Zr2SrBaO6 (space group P4/mmm) | PBEsol | mean atomic volume: 14.4 A^3/atom
Na2ClI (space group Amm2) | rev-vdW-DF2 | mean atomic volume: 29.7 A^3/atom
TiZrN2 (space group R-3m) | PBE | mean atomic volume: 10.9 A^3/atom
hcp Ru (space group P63/mmc) | GFN1-xTB (tight binding) | mean atomic volume: 14.1 A^3/atom [experiment: volume 13.57 Å³/atom (diffraction)]
BNbC2 (space group R3m) | MACE-MPA-0 (machine-learned potential) (remark: doubtful: it relaxed to a cell whose proportions differ from the given one's by over 8%) | mean atomic volume: 9.8 A^3/atom
Zr3HfO8 (space group Pmm2), +1% biaxial strain in the (010) plane | PBEsol | mean atomic volume: 11.2 A^3/atom
SnGeSi2O8 (space group P3), at 4 GPa | PBEsol | mean atomic volume: 16.5 A^3/atom
TaNb2TiC4 (space group P2/m) | PBEsol | mean atomic volume: 10.7 A^3/atom
AgW4 (space group Fmmm), +2.4% biaxial strain in the (001) plane | MACE-MPA-0 (machine-learned potential) | mean atomic volume: 16.6 A^3/atom
Ni2PtHfSi4 (space group Pm) | PET-OMat-S (machine-learned potential) | mean atomic volume: 14.7 A^3/atom
ZnSn4Se5 (space group I4/mmm), at 6 GPa | MACE-MPA-0 (machine-learned potential) | mean atomic volume: 23.8 A^3/atom
Ni3Au3Sn2 (space group Pm), +0.5% biaxial strain in the (001) plane | PBEsol | mean atomic volume: 15.4 A^3/atom
Sn2LaKO6 (space group I-42m) | MACE-MPA-0 (machine-learned potential) | mean atomic volume: 13.6 A^3/atom
Ti3WSi4 (space group Pm) | PBE | mean atomic volume: 14.6 A^3/atom
Mo3TiCN3 (space group P3m1), +0.8% biaxial strain in the (0001) plane | PBEsol | mean atomic volume: 10.0 A^3/atom
Al2CaGe2 (space group P-3m1), -0.8% uniaxial strain along [0001] | PBE | mean atomic volume: 21.8 A^3/atom [experiment: unstrained Al2CaGe2 (P-3m1): volume 21.68 Å³/atom (293 K, diffraction)]
ZrNbSiGe (space group Pmm2), at 6 GPa | MACE-MPA-0 (machine-learned potential) | mean atomic volume: 16.8 A^3/atom
GaLuO3 (space group P3m1), -2.4% biaxial strain in the (0001) plane | RPBE+D3 | mean atomic volume: 12.8 A^3/atom
NbZrBa2O6 (space group P4/mmm) | PBE | mean atomic volume: 14.6 A^3/atom
Mn2NaK2O4 (space group Fddd) | PBE+U | mean atomic volume: 16.5 A^3/atom
WMoO5 (space group I4mm) | PBE | mean atomic volume: 17.9 A^3/atom
niobium mononitride (space group P6_3mc) | PBEsol | mean atomic volume: 12.9 A^3/atom [experiment: NbN (Fm-3m): volume 10.52 Å³/atom (diffraction)]
AlBNP (space group P3m1) | r²SCAN+rVV10 | mean atomic volume: 13.5 A^3/atom
LuTaO4 (space group Pmn21) | PBEsol | mean atomic volume: 21.0 A^3/atom [experiment: LuTaO4 (P2/c): volume 11.92 Å³/atom (diffraction)]
LaRbS2 (space group R-3m) | PBEsol | mean atomic volume: 29.7 A^3/atom [experiment: volume 30.54 Å³/atom (293 K, diffraction)]
W4S3Se2Te3 (space group Pm), +1.5% biaxial strain in the (001) plane | r²SCAN+rVV10 | mean atomic volume: 23.4 A^3/atom
Mg2NaKAs2 (space group P4mm), -1.5% biaxial strain in the (100) plane | PBE | mean atomic volume: 25.0 A^3/atom
Ta2Hf3Se8Te2 (space group P3m1), at 2 GPa | r²SCAN+D3(BJ) | mean atomic volume: 23.5 A^3/atom
AgCuRu (space group I4mm), +0.5% biaxial strain in the (110) plane | PBEsol | mean atomic volume: 13.8 A^3/atom
tungsten disulphide (space group P6_3/mmc) | rev-vdW-DF2 | mean atomic volume: 17.9 A^3/atom [experiment: volume 17.68 Å³/atom (diffraction)]
CdZnS2 (space group R3m) | PBE | mean atomic volume: 23.1 A^3/atom
YbCa (space group Pmmn), -1.5% uniaxial strain along [100] | PET-OMat-S (machine-learned potential) (remark: doubtful: it relaxed to a cell whose proportions differ from the given one's by over 8%) | mean atomic volume: 34.8 A^3/atom